Calculated properties

r2SCAN predicts that SnS (tin(II) sulfide) (P1) has a formation energy per atom of -0.48 eV atom⁻¹. As measured, SnS (Pnma) has a formation enthalpy of -100 kJ/mol, or -0.52 eV per atom.
r2SCAN+U predicts that Cs2CoO3 (Cmcm) has a maximum atomic magnetic moment μ_max of 2.84 μB, a magnetic polarization J of 0.00 T and a ferromagnetic stabilization energy relative to the lowest competing magnetic order of -296 meV per magnetic atom.
r2SCAN+rVV10 gives Pb3Ti2O7 (Imm2) a V/N of 14.3 A^3/atom.
r2SCAN+U gives Li3CoF6 (Pna21) a V/N of 9.9 A^3/atom.
r2SCAN+rVV10 predicts that KN3 (R-3m) has a magnetic moment per atom of 0.00 μB per atom.
r2SCAN gives CaHgIn6 (Fm-3m) a magnetic moment per atom of 0.00 μB per atom.
HSE06 gives ScGa2N3 (Cmc21) a V/N of 12.3 A^3/atom.
phonons alone in r2SCAN, at 300 K predicts that ScRhH (P4/mmm) has an electron λ_mfp (300 K, r2SCAN) of 19.2 nm.
isotropic Eliashberg theory in r2SCAN gives tetragonal yttrium dicarbide a r2SCAN-based critical temperature within the isotropic Migdal–Eliashberg formalism of 3.1 K. When YC2 (I4/mmm) is measured, the superconducting temperature is 3.88 K.
HSE06+D3 predicts that (NO)(ClF4) (I4cm) has a V/N of 14.6 A^3/atom.
r2SCAN+rVV10, averaged at 300 K predicts that K2PbSnSb2 (P3m1) has a direction-averaged hole mass of 0.33 m₀.
r2SCAN+rVV10 gives CsBiO2 (Pma2) a theoretical density of 6.26 g/cm3, a decomposition energy (negative if stable) of 75 meV/atom and an atomization energy per atom of 3.69 eV atom⁻¹.